r2SCAN+rVV10 run on Mg₂ZnS₃ (Cc) finished: bulk modulus B0 = 67 GPa
HSE06+SOC run on In₀.₁₈₇₅Al₀.₅Ga₀.₃₁₂₅N–GaN heterointerface, (0001) orientation, at the in-plane lattice constant of ZnO finished: CBO (second layer relative to the first layer) = -0.0853 eV, theoretical band gap of the first layer = 3.33 eV, theoretical band gap of the second layer = 3.04 eV
DFT-r2SCAN run on C15b ZrNi₅ finished: modulus of rigidity (G) = 98 GPa, modulus of elasticity in tension = 251 GPa [measured: ZrNi5 (F-43m): Young's modulus = 250.2 GPa (polycrystal, film, nanoindentation)]
r2SCAN+rVV10 run on Pm3̄m Sr₃BiN (110)/I4̄2d CuInSe₂ (101) interface finished: work of separation = 0.994 J/m^2, minimum interfacial distance = 2.08 Å, dipole-induced potential shift at the interface = -3.24 eV
r2SCAN+rVV10 run on P6̄2m Pt₂Ge (101̄0)/R3̄m Bi₂Te₂S (0001) interface (remark: this method failed a lab check: work of separation) finished: work of separation = 0.849 J/m^2
r2SCAN+rVV10 run on R3̄c Ga₂O₃ (0001)/P3̄m1 HfSe₂ (0001) interface finished: work of separation = 0.404 J/m^2, minimum interfacial distance = 2.87 Å, dipole-induced potential shift at the interface = 0.657 eV
r2SCAN+rVV10 with HSE06 band edges run on Pm3̄n V₃Si (100) deposited on Cmce Ba₅Sb₄ (001), coincidence cell 2 (remark: this method failed a lab check: a barrier's change between two metals on one substrate) finished: Schottky barrier Φn = 0.473 eV, Schottky barrier Φp = 0.241 eV
r2SCAN+rVV10 with HSE06 band edges run on I4̄2m Ag₂BaGeS₄ (110)/R3̄m NaRhO₂ (101̄4) finished: VBO (film relative to the substrate) = 0.314 eV, CBO (film relative to the substrate) = -1.31 eV